Simulation summary

Calculations on the (10-10) surface of 6H-ZnS (P63mc) (4.4 Å film) with r²SCAN yield a mean nearest-neighbour distance of 2.179 Å, a film thickness t from the outermost nuclear positions of 3.876 Å and a shortest nearest-neighbor distance of 2.066 Å.
Calculations on the (001) surface of TiNiGe (Pnma) (10.6 Å film) with PBEsol yield a work function Φ of 4.0 eV.
With PBEsol, we obtain for CoNiPd2 (Pmm2) a net magnetic moment μ of 0.8 μB per atom.
Calculations on Va_{N}[0] (site 8 of 8) in Ge2SiN4 (Pm) (supercell size: 28 atoms) with PBEsol yield a mean outward NN displacement Δr around the defect of -0.123 Å and a maximum change in position of a host atom of 0.171 Å.
With r2SCAN+D3(BJ), we obtain for a sheet of WMoS2Te2 (Cm) (2 layers) an E_vac − E_VBM of 5.1 eV.
Calculations on ordered Zn0.75Cd0.25Se (P-43m) with PBEsol yield an enthalpy of formation of -0.6 eV/atom.
With LDA, we obtain for a free-standing 2D crystal of tantalum diselenide (P63/mmc) (N = 4 layers) a DOS within ~0.2 eV of E_F of 0.787 states/eV per atom.
Calculations on ordered BaZr0.5Ti0.5O3 (Fm-3m) with r²SCAN yield a lattice parameter a of 8.191 Å, a mass per unit volume of 6.162 g cm⁻³, a mean nearest-neighbour distance of 2.181 Å and an average nearest-neighbor distance around Ba (CN = 12) of 2.896 Å.
Calculations on rhodium(III) oxide (R-3c) with HSEsol yield a calculated largest gap near E_F of 2.455 eV and a calculated occupied-unoccupied gap of 2.455 eV. Experimentally, it has a band gap of 1.4 eV (I).
With PBEsol, we obtain for ordered Ga0.5Al0.5P (P3m1) a lattice parameter a of 3.846 Å, a lattice parameter c of 6.333 Å, a mass per unit volume of 3.247 g cm⁻³, a mean nearest-neighbour distance of 2.359 Å and a shortest nearest-neighbor distance of 2.358 Å.
With MACE-MPA-0 (machine-learned potential), we obtain for Ta2As3P (C2/m) a compression modulus of 145 GPa.
Calculations on the (010) surface of lautite (CuAsS) (Pnma) (5.7 Å film) with r²SCAN yield a calculated energy gap of 1.1 eV.
Calculations on the SnSi2Ge3(100) surface (I-4m2) (4.1 Å slab, dangling bonds saturated with H) with HSE06 yield a calculated energy gap of 2.2 eV.
Calculations on ordered Si0.5Ge0.5 (P-6m2) with GFN1-xTB (tight binding) yield a volume per atom of 23 Å3/atom.
Calculations on Ge2SiP3 (Cm) with LDA (remark: doubtful: it includes the strain energy of another functional's geometry) yield an enthalpy of formation of 0.0 eV/atom.
With PBEsol, we obtain for C_{N} (next to 1 Nb and 3 Ti) in NbTiN2 (P3m1) (25% C substitution) a DOS within ~0.4 eV of E_F of 0.657 states/eV per atom.
Calculations on thallium indium diselenide (I4/mcm) with PET-MAD-S 1.6 (machine-learned potential) yield an enthalpy of formation of -0.7 eV/atom.
With PBE, we obtain for a free-standing 2D crystal of Al4Ga2Te3Se3 a mean nearest-neighbour distance of 2.542 Å, a z_max − z_min of the atomic positions of 4.967 Å, a lattice parameter a of 6.865 Å, an average nearest-neighbor distance around Al (CN = 4) of 2.566 Å and an average nearest-neighbor distance around Ga (CN = 4) of 2.609 Å.
With LDA, we obtain for MnHfO3 (R3c) a maximum local spin moment of 3.766 Bohr magnetons.
With PBEsol, we obtain for Cs2PtCl3F3 (Fmm2) (remark: doubtful: the cell and its end members may not have kept one structure) a ΔH_mix relative to Cs2PtF6 (Fm-3m) and Cs2PtCl6 (Fm-3m) of 28.75 meV/atom.
Calculations on Va_{Se}[0] (site 1 of 4) in ZrVSe4 (Pc) (supercell size: 24 atoms) with PBEsol yield a DOS within ~0.4 eV of E_F of 0.376 states/eV per atom, a spin polarisation of the electronic states near the Fermi level of 82.60 %, a total spin moment per cell of 6 Bohr magnetons and a maximum local spin moment of 1.555 Bohr magnetons.
Calculations on W3Ge2Si4 (C2/m) with PBE (remark: doubtful: it includes the strain energy of another functional's geometry) yield an enthalpy of formation of -0.2 eV/atom.
Calculations on Cl_{Se} (site 3 of 4) in PtSSe (P3m1) (1 of 12 replaced) with rev-vdW-DF2 yield a ΔE_sub of 0.2 eV.
Calculations on the Ta2Nb3CN4(110) surface (I4/mmm) (4.4 Å thick film) with PBE yield a DOS within ~0.2 eV of E_F of 0.555 states/eV per atom.
With SevenNet-0 (machine-learned potential), we obtain for the rutile molybdenum dioxide(001) surface (7.9 Å thick film) a γ_surf of 1.6 J/m2.
With LDA, we obtain for a thin (001)-oriented layer of tungsten (thickness ≈ 14 Å, Au substituted for the outermost W) a calculated energy gap of 0.0 eV.
Calculations on Fe substituting for Hf in Ba3ZrHf2O9 (P4/mmm) (1 in 4) with PBEsol (remark: doubtful: the moment doesn't fit the electron count, so bands are partly filled on this k-mesh) yield a calculated largest gap near E_F of 0.906 eV and a calculated occupied-unoccupied gap of 0.000 eV.
Calculations on M'-yttrium tantalate (P2/c) with PBE yield a volume per atom of 13 Å3/atom. Experiment gives YTaO4 (P2/c) a volume of 12.22 Å³/atom (diffraction).
Calculations on ordered W0.375Mo0.625N (P-6m2) with LAK yield a DOS within ~0.4 eV of E_F of 0.351 states/eV per atom.
Calculations on Cs2NaAlH6 (Fm-3m) with PBEsol+D3(BJ) yield an enthalpy of formation of -0.3 eV/atom.
Calculations on LaEuVPO8 (I-4m2) with PET-OMat-S (machine-learned potential) yield a volume per atom of 15 Å3/atom.
With PBEsol, we obtain for Va_{Nb}[0] in NbMoCN (P3m1) (36-atom supercell, elemental reference states) a defect formation energy of 2.4 eV.